{"compound": "monoclinic SrBiCoRuO₆", "space_group": "Pc", "system": "99Ru Mössbauer effect", "method": "r²SCAN", "δ_IS (Ru, rel. to Ru metal) [mm/s]": -0.03, "quadrupolar coupling constant at the Ru nucleus [mm/s]": -0.35, "principal EFG component V_zz at the Ru site [×10²¹ V/m²]": -4.56, "asymmetry parameter η of the Ru EFG tensor": 0.13}
{"compound": "HfZn2Ge2", "space_group": "Cmcm", "method": "r²SCAN", "Fermi-level density of states [per eV per atom]": 0.26}
{"compound": "TlAlO2", "space_group": "Fd-3m", "method": "r²SCAN", "Tl 6s orbital occupancy per atom": 1.7, "mean energy of the filled thallium 6s states measured from the valence band edge [eV]": -3.99, "Tl 6p orbital occupancy per atom": 0.6, "mean energy of the filled thallium 6p states measured from the valence band edge [eV]": -3.07, "Al 3p orbital occupancy per atom": 0.8, "mean energy of the filled aluminum 3p states measured from the valence band edge [eV]": -3.64}
{"compound": "tetragonal Sr₂NiCu₃Sb₄", "space_group": "P-4m2", "method": "r²SCAN", "optical absorption per unit volume of a small spherical particle in water between 400 and 700 nm [μm²/μm³]": 19, "optical absorption per unit volume of a small spherical particle in water between 700 and 1350 nm [μm²/μm³]": 8.5}
{"compound": "tetragonal GdRh₂In", "space_group": "P4/mmm", "method": "r²SCAN", "ρλ along the worst axis [×10⁻¹⁶ Ω m²]": 45.7, "current spin polarisation P [%]": -9}
{"compound": "orthorhombic Ca₅La", "space_group": "Amm2", "method": "r²SCAN", "La magnetic moment [Bohr magnetons]": 0.30}
{"compound": "triclinic C₁₄H₁₈Cl₂N₂Pd", "space_group": "P-1", "method": "r²SCAN+rVV10", "theoretical energy band gap [eV]": 2.76}
{"compound": "rhombohedral Zr₅C₃N₂", "space_group": "R-3m", "method": "r²SCAN", "Bader partial charge averaged over Zr sites [e]": 2.03, "Bader partial charge averaged over C sites [e]": -2.12, "Bader partial charge averaged over N sites [e]": -1.89}
{"compound": "triclinic C₂₀H₁₂Br₅I", "space_group": "P-1", "method": "r²SCAN+rVV10", "shortest C–H bond length [angstrom]": 1.08, "first-neighbor distance r(C–C) [angstrom]": 1.38, "shortest C–Br bond length [angstrom]": 1.90, "shortest C–I bond length [angstrom]": 2.10}
{"compound": "trigonal K₃LiMg₂Cl₈", "space_group": "P-3m1", "method": "r²SCAN with spin–orbit coupling", "spin splitting ΔE_VB [meV]": 0.00, "valence-band spin-splitting constant [eV Å]": 0.00, "spin splitting of the conduction band [meV]": 0.00, "conduction-band spin-splitting coefficient α [eV Å]": 0.00}
{"compound": "monoclinic Ni₇Si₈", "space_group": "P2/m", "method": "r²SCAN", "shear modulus μ [GPa]": 86.1, "E [GPa]": 223, "Poisson's ratio (μ)": 0.30, "mass density [g/cm³]": 5.76, "bulk modulus B [GPa]": 179, "universal anisotropy index (5G_V/G_R + K_V/K_R − 6)": 0.21}
{"compound": "hexagonal Mg₄Al₅", "space_group": "P6₃/mmc", "method": "r²SCAN", "ħω_p (intraband, unscreened) [eV]": 5.54, "minimum unscreened ħω_p over polarizations [eV]": 4.42, "first (lowest) plasmon energy [eV]": 13.08, "plasmonic quality factor −ε_1/ε_2 at 633 nm": 0.97, "fraction of incident sunlight absorbed by an opaque specimen [%]": 22, "visible light transmittance of a 10 nm film [%]": 14}
{"compound": "monoclinic Li₃Ni₂CoO₆", "space_group": "C2/m", "method": "r²SCAN+U", "density of states effective mass for electrons [mₑ]": 7.4, "N_c at 300 K [per cm³]": 5.1e+20, "CB1–CB2 separation within the CBM spin channel [eV]": 0.00, "valence-band hole effective mass [mₑ]": 5.9, "hole density-of-states effective mass [mₑ]": 6.8, "VB effective density of states at 300 K [per cm³]": 4.5e+20}
{"compound": "monoclinic Zn₂(O₂)F₄", "space_group": "C2/m", "method": "r²SCAN+rVV10 shifted to the HSE06 gap", "absorption threshold for vertical transitions at α = 1 μm⁻¹ [eV]": 4.82, "theoretical energy difference ΔE (absorption onset minus band gap) [eV]": 0.17, "absorption threshold for vertical transitions at α = 10 μm⁻¹ [eV]": 5.14, "direct absorption coefficient at 589 nm [per μm]": 0.00, "theoretical maximum power conversion efficiency of a 0.5 μm thick solar cell from direct absorption [%]": 0.0}
{"compound": "B2 AuZn", "lab value": "C11 = 147.4 GPa (single crystal, experiment), C12 = 126.3 GPa (single crystal, ultrasonic pulse echo), C44 = 54.52 GPa (single crystal, ultrasonic pulse echo)", "method": "r²SCAN", "elastic constant C11 [GPa]": 144, "elastic constant C12 [GPa]": 133, "elastic constant C44 [GPa]": 52.6}
{"compound": "NiRuSn4", "space_group": "I4/mcm", "method": "r²SCAN", "magnitude of the Ru quadrupole coupling constant [MHz]": 31.4, "Ru NQR frequency ν_NQR (highest line) [MHz]": 9.43, "principal EFG component V_zz at the Sn site [×10²¹ V/m²]": -9.22, "asymmetry parameter η of the Sn EFG tensor": 0.76}